Calculated properties

a (110)-oriented Pd2CoFe surface (space group Pmmm) (t_film = 6.6 Å) was studied in PBE, where its ⟨d_NN⟩ equals 2.596 Å, its slab thickness d between the centres of the outermost atoms equals 4.375 Å and its smallest interatomic separation equals 2.577 Å.

Zn2CdMgO4 (space group I-42m) was studied in SevenNet-0 (machine-learned potential), where its E_form equals -1.64 eV per atom.

Within HSE06, Sc2AlGaO6 (space group R3) is found to have a calculated E_g of 6.59 eV.

In experiments on bulk CsCl (Pm-3m), the band gap is 8.3 eV. Within PBE, the (001) surface of rock-salt CsCl (space group Fm-3m) (3.5 Å film) is found to have a calculated E_g of 4.43 eV.

a (110)-oriented ordered Sc0.5In0.5N surface (space group P4/mmm) (t_film = 6.8 Å) was studied in r2SCAN, where its electron affinity χ equals 3.70 eV.

Within PBE, ordered Mg0.5Zn0.5Se (space group P6_3mc) (remark: without LO-TO splitting) is found to have a maximum zone-center phonon frequency (no LO-TO splitting) of 315 cm-1.

Within PBE, the neutral arsenic vacancy (V_As) (8-fold site) in zirconium diarsenide (space group Pnma) (24-atom simulation cell, Zr-rich chemical potentials) is found to have a ΔE_f of -0.12 eV.

Within HSE03, Ge5Si (space group Imm2) is found to have a calculated E_g of 0.70 eV.

Within PBEsol, a neutral O vacancy (site 1 of 2) in hexagonal WO3 (space group P6/mmm) (24-atom cell) (remark: doubtful: the moment doesn't fit the electron count, so bands are partly filled on this k-mesh) is found to have a total spin moment m_s of the cell of 0.667 μ_B and a largest local spin magnetic moment μ_spin of 0.163 μ_B.

Within WC, a slab cut parallel to the (100) plane of ZnLaSbO (roughly 8 angstroms thick, using the ordered phase's crystallographic axes, outermost antimony atoms replaced by phosphorus) is found to have an ionization energy of 2.79 eV.

CdZn3Mg2O6 (space group Cm) was studied in PBE, where its V/N equals 13.2 A^3/atom.

AlInS3 (space group P6_3/mmc) was studied in PBEsol, where its a equals 3.937 Å and its unit cell dimension c equals 15.21 Å.

TiZrN (space group Pmn2_1) was studied in PBE, where its compression modulus equals 183 GPa.

The (001) surface of MgTe (space group Fm-3m) (14.9 Å film) was studied in r2SCAN, where its electron affinity χ equals 4.16 eV.

A neutral Na vacancy in Na2CaOF2 (space group P4/mmm) (24-atom cell) was studied in optB88-vdW (remark: doubtful), where its total spin moment m_s of the cell equals 1 μ_B.

SnCuAg2 (space group P2_1/m) was studied in PET-OMAD-S (machine-learned potential), where its softest optical mode frequency at q = 0 (negative if unstable) equals 68.02 cm-1.